DFT results

## HgAl8As9 (I-4m2)
r²SCAN results
volume: 23.4 Å³ per atom

## Ba2GdNbO6 (I4/m)
r²SCAN results
volume: 15.4 Å³ per atom
observed: volume = 15.33 Å³/atom (diffraction)

## ZnInAlO$_4$ (#10)
r²SCAN results
volume: 11.2 Å³ per atom

## CaBe2Ge2-type LaNi$_2$As$_2$
GGA-PBE results
volume: 17.3 Å³ per atom